Computed values

tetragonal Ti5C2N3 [I4/mmm], biaxially strained by +1% in the (110) plane | DFT-PBEsol | DOS near E_F (about ±0.2 eV) 0.340 states/eV per atom | strain energy 3.861 meV atom⁻¹ | mean in-plane stress (negative in compression) 6.472 GPa
orthorhombic MoW2NbS8 [Pmm2], biaxially strained by +1% in the (010) plane | GFN1-xTB (tight binding) | average volume per atom 17.3 Å3/atom
cubic Sn3HfBa4O12 [Im-3m] | SevenNet-0 (machine-learned potential) | polycrystalline shear modulus in the Voigt-Reuss-Hill approximation 85.28 GPa | Young's modulus (Voigt–Reuss–Hill average) 213.3 GPa | C11 256.7 GPa | C12 85.42 GPa | C44 85.04 GPa | Poisson's ratio from the Hill-averaged bulk and shear moduli 0.251
orthorhombic Hf4CN3 [Cmmm], ε_biax = +3% in the (100) plane, all other strains zero | DFT (r2SCAN) | avg. NN distance r_NN 2.300 Å | shortest Hf–X distance (X in the first shell) 2.290 Å | longest center-to-vertex distance in the Hf coordination polyhedron 2.383 Å
orthorhombic ordered Hf0.5Zr0.5O2 [Pmmn] | HSE06@PBE | computed E_gap 6.23 eV
trigonal ordered Ta0.5Nb0.5N [P3m1] | PET-OMat-S (machine-learned potential) | formation enthalpy -0.75 eV per atom
monoclinic V2NbTaO10 [Pm], ε_biax = +2.4% in the (100) plane, all other strains zero | DFT-PBEsol | strain energy 18.24 meV atom⁻¹ | mean in-plane stress (negative in compression) 8.751 GPa
orthorhombic ordered Sn0.5Si0.5O2 [Pmmm], at 20 GPa | DFT (r2SCAN) | longest center-to-vertex distance in the Si coordination polyhedron 1.922 Å | volumetric change -6.697 %
rhombohedral ordered KCl0.5Br0.5 [R-3m] | BLYP | computed E_gap 4.32 eV
trigonal ordered Ta0.375Nb0.625N [P3m1], biaxially strained by -1.5% in the (0001) plane | DFT (r2SCAN) | a-axis lattice constant 2.904 Å | unit-cell parameter c 23.18 Å | crystal density 10.98 g cm⁻³ | avg. NN distance r_NN 2.213 Å | shortest Nb–X distance (X in the first shell) 2.213 Å | longest center-to-vertex distance in the Nb coordination polyhedron 2.223 Å
tetragonal ordered InP0.5As0.5 [P-4m2], uniaxial strain ε = +3% along [100] | DFT-PBE (remark: doubtful: the gap is so narrow that the bands may be crossed or inverted) | computed E_gap 0.02 eV
MnP-type ZrTe | DFT-PBEsol | average volume per atom 23.6 Å3/atom; vs observed: volume = 24.20 Å³/atom (293 K, diffraction)